Calculated properties

DFT-PBEsol run on Al3Sc2In2N7 (space group #139), under biaxial strain of -0.75% in the (001) plane finished: calculated band gap = 0.38 eV
hybrid DFT (HSE06) run on Ti4W5 (space group #139) finished: calculated band gap = 0.00 eV
hybrid DFT (HSE06) run on Lu2AsTe (space group #164) finished: calculated band gap = 0.00 eV
GW (G₀W₀@r2SCAN) run on GaBAs2 (space group #26) finished: calculated band gap = 0.80 eV
r2SCANh run on Bi3In3ZrTe8 (space group #166) finished: calculated band gap = 0.45 eV
HSE12 run on NpNi2Si2 (space group #139) (remark: not the ground state) finished: calculated band gap = 0.00 eV
DFT (r2SCAN) run on HfZr2In (space group #123) finished: calculated band gap = 0.00 eV
HSEsol run on C18H4F4N4S4 (space group #2), under 2 GPa finished: calculated band gap = 1.72 eV
MS0 run on calcium metavanadate (space group #12), ε_[010] = -0.5%, uniaxial finished: calculated band gap = 3.25 eV
DFT-PBEsol run on CoFe (space group #164) (remark: not the ground state) finished: calculated band gap = 0.00 eV; vs lab value: CoFe (phase not stated): band gap 0 eV (metallic, no gap)
AM05 run on Zr2SiC (space group #194) finished: calculated band gap = 0.00 eV
DFT (LDA) run on Y6Ag4AlGa (space group #12), under biaxial strain of +0.8% in the (010) plane finished: calculated band gap = 0.00 eV
OFR2 run on Cr3Pt12Al (space group #123) finished: calculated band gap = 0.00 eV
HSE06+D3(BJ) run on C14H12F12I2N2 (space group P-1), at 2 GPa finished: calculated band gap = 5.19 eV
hybrid DFT (HSE06) run on AuSnBi (space group #107) finished: calculated band gap = 0.00 eV
hybrid DFT (HSE06) run on CuBS2 (space group #4) finished: calculated band gap = 2.22 eV; vs lab value: CuBS2 (I-42d): band gap 3.61 eV (powder, UV-Vis diffuse reflectance)
DFT (r2SCAN) run on W3Mo2Ru5 (space group P4/mmm), on the lattice of Nb3Mo2Ru5 finished: calculated band gap = 0.00 eV
hybrid DFT (HSE06) run on LiAuH2S2 (space group #6), under 6 GPa finished: calculated band gap = 1.93 eV
DFT-PBEsol run on K3CeAs2S8 (space group P21/c) finished: calculated band gap = 0.00 eV
hybrid DFT (HSE06) run on SrPbMo2O8 (space group #82) finished: calculated band gap = 4.38 eV
hybrid DFT (HSE06) run on RbAuC2 (space group #131) (remark: doubtful: two programs disagree under PBEsol) finished: calculated band gap = 3.14 eV
HSE06+D3 run on COS (space group R3m) finished: calculated band gap = 6.18 eV
DFT (r2SCAN) run on Be3Zn3S4Te2 (space group #156), under biaxial strain of -1.5% in the (0001) plane finished: calculated band gap = 1.84 eV
DFT (LDA) run on FePt5 (space group Cmmm) finished: calculated band gap = 0.00 eV